Calculations on the (11-20) surface of CaCd2As2 [P-3m1] (6.7 Å film) with HSE06@PBE yield an ionization energy of 4.71 eV.
Experiment gives the (110) surface of ZnTe (F-43m) an ionisation energy of 5.75 eV ((110) face). With hybrid DFT (HSE06), we obtain for the (110) surface of ZnTe [F-43m] (4.4 Å film) an ionization energy of 5.95 eV.
Calculations on a 2D sheet of MoWO6 [Pmn21] (layer count 2) with DFT (PBE) yield an ionization energy of 8.09 eV.
Calculations on a (110)-oriented surface of zinc-blende aluminum phosphide [F-43m] (7.7 Å thick layer) with DFT (LDA) yield an ionization energy of 5.92 eV.
With DFT (r2SCAN), we obtain for a (11-20)-oriented surface of Ga3InAs2Sb2 [P3m1] (10.7 Å thick layer) an ionization energy of 4.90 eV.
Calculations on a (100)-oriented surface of Zn5S2Se2Te [I-4m2] (8.1 Å thick layer) with DFT (PBE) yield an ionization energy of 5.28 eV.
Calculations on a neutral Zr-on-Hf antisite in a sheet of HfZrSe4 (36-atom cell) with DFT (PBEsol) yield an ionization energy of 5.49 eV.
Calculations on a (11-20)-oriented surface of K2ClBr [R-3m] (8.8 Å thick layer) with hybrid DFT (HSE06) yield an ionization energy of 6.54 eV.